Experiment gives AuCd (Pmma) a volume of 18.27 Å³/atom (diffraction). B19 AuCd was studied in r²SCAN, where its mean atomic volume equals 18.8 Å^3/atom.
Within r2SCAN+rVV10, triclinic C₁₀H₁₆Cu₂I₂NP (#2) is found to have a mean atomic volume of 11.4 Å^3/atom.
K2ErBiTe4 (P2/m) was studied in r2SCAN+rVV10, where its mean atomic volume equals 35.4 Å^3/atom.
Within r2SCAN+rVV10, monoclinic Cl9 Cs1 Hf2 (#13) is found to have a mean atomic volume of 28.4 Å^3/atom.
Within r²SCAN, orthorhombic Ga3 Ir3 Ni1 (#65) is found to have a mean atomic volume of 14.5 Å^3/atom.
Within r2SCAN+U+rVV10, cubic Cl12 Cs4 In1 Mn3 (#229) is found to have a mean atomic volume of 27.5 Å^3/atom.
triclinic Al2 Mg1 O16 Si6 (#1) was studied in r²SCAN, where its mean atomic volume equals 14.8 Å^3/atom.
monoclinic Rb1 S8 Sn4 (#12) was studied in r2SCAN+rVV10, where its mean atomic volume equals 29.8 Å^3/atom.
Within r²SCAN, orthorhombic Ge1 Mg5 Rh6 (#71) is found to have a mean atomic volume of 14.4 Å^3/atom.
trigonal K3 O6 Rb1 Se2 (#147) was studied in r²SCAN, where its mean atomic volume equals 19.9 Å^3/atom.
orthorhombic Ba1 Zn1 (#63) was studied in r²SCAN, where its mean atomic volume equals 34.9 Å^3/atom.
trigonal Cl6 Li1 Pu1 Sc1 (#163) was studied in r2SCAN+U, where its mean atomic volume equals 25.4 Å^3/atom.
triclinic C₁₅H₁₄BrNO₂ (#2) was studied in r2SCAN+rVV10, where its mean atomic volume equals 9.6 Å^3/atom.
Within r2SCAN+rVV10, rhombohedral Cs4 Np3 S8 Y1 (#166) is found to have a mean atomic volume of 30.0 Å^3/atom.
Within r²SCAN, NbNi2Ir (P4/mmm) is found to have a mean atomic volume of 13.1 Å^3/atom.
monoclinic Ga1 O12 P2 S1 Ta1 (#9) was studied in r²SCAN, where its mean atomic volume equals 13.5 Å^3/atom.